Crystal  Space group  System  Theory  Remark  Calculated E<sub>gap</sub> [eV]  measured
Ba<sub>2</sub>ZrRuO<sub>6</sub>  No. 225  -  hybrid DFT (HSE06)  -  0.0  -
YAl3B2N6  Cm  -  PBE0@PBE  -  3.0  -
Ta<sub>3</sub>NbCN<sub>3</sub>  No. 8  12 GPa  DFT (r2SCAN)  -  0.0  -
Tl<sub>3</sub>AlGa<sub>2</sub>S<sub>3</sub>Se<sub>3</sub>  No. 8  -  DFT-LDA  doubtful: the gap is so narrow that the bands may be crossed or inverted  0.1  -
Fe<sub>3</sub>Pb<sub>2</sub>  No. 166  -  MS2  -  0.0  -
VHfTa<sub>2</sub>Si<sub>2</sub>  No. 38  6 GPa  DFT-LDA  -  0.0  -
ZnNi<sub>2</sub>O<sub>4</sub>  No. 74  -  DFT (r2SCAN)  -  0.0  -
GeSiO4  P-421m  -  DFT-LDA  -  2.6  -
ordered W<sub>0.5</sub>Mo<sub>0.5</sub>Te<sub>2</sub>  -  2D sheet  PBE0@PBE  -  2.2  -
ordered Mg<sub>0.5</sub>Cd<sub>0.5</sub>SnO<sub>3</sub>  No. 146  +3% biaxial strain parallel to (0001), zero out-of-plane strain  HSE06@PBE  -  2.7  -
ordered In<sub>0.5</sub>Ga<sub>0.5</sub>S<sub>0.25</sub>Se<sub>0.75</sub>  No. 156  +4.5% biaxial strain parallel to (0001), zero out-of-plane strain  PBE+D3(BJ)  doubtful: the gap is so narrow that the bands may be crossed or inverted  0.1  -
ordered Al<sub>0.75</sub>In<sub>0.25</sub>N  No. 221  -  hybrid DFT (HSE06)  -  3.2  -
ordered MoSe<sub>0.5</sub>Te<sub>1.5</sub>  No. 156  -1.5% biaxial strain parallel to (0001)  GLLB-SC  -  0.8  -
MgIn<sub>2</sub>HfO<sub>6</sub>  No. 164  uniaxial strain ε = +0.75% along [11-20]  DFT (PBEsol)  -  1.5  -
Ag<sub>5</sub>PS<sub>4</sub>Cl<sub>2</sub>  No. 38  -  PBE0@PBE  -  3.3  optical gap = 2.71 eV (at room temperature, by diffuse reflectance)
Ca<sub>3</sub>In  No. 225  -0.75% biaxial strain parallel to (111)  DFT (PBE)  -  0.0  -
ordered SnS<sub>1.25</sub>Se<sub>0.75</sub>  No. 160  -  DFT (PBE)  -  0.5  SnS1.25Se0.75 (alloy, P-3m1): optical gap = 1.71 eV (300 K, piezoreflectance)
SrAl<sub>2</sub>HfO<sub>6</sub>  No. 123  -  DFT-LDA  -  2.1  -
ordered BaZr<sub>0.5</sub>Ti<sub>0.5</sub>O<sub>3</sub>  No. 99  -  DFT (PBEsol)  -  2.3  BaZr0.5Ti0.5O3 (alloy, Pm-3m): band gap = 3.3 eV (diffuse reflectance)
Cs<sub>2</sub>LiInCl<sub>6</sub>  No. 166  -  HSE06@PBE  -  4.7  -
zabuyelite (Li<sub>2</sub>CO<sub>3</sub>)  No. 15  +0.8% biaxial strain parallel to (001)  HSE06@PBE  -  7.2  unstrained Li2CO3 (C2/c): optical gap = 7.5 eV (roughly, between 7.1 and 7.6 eV by the onset's assumed shape, at 295 K, by reflection electron energy loss spectroscopy)
ordered Ba<sub>0.5</sub>Sr<sub>0.5</sub>ZrO<sub>3</sub>  No. 44  uniaxial strain ε = -1.2% along [001]  RPBE  -  3.5  -
Li<sub>2</sub>InFeO<sub>4</sub>  No. 119  +1.2% shear, axes [100] and [001]  DFT-LDA  -  0.0  -
TlTaO<sub>3</sub>  No. 57  -  hybrid DFT (HSE06)  -  4.1  -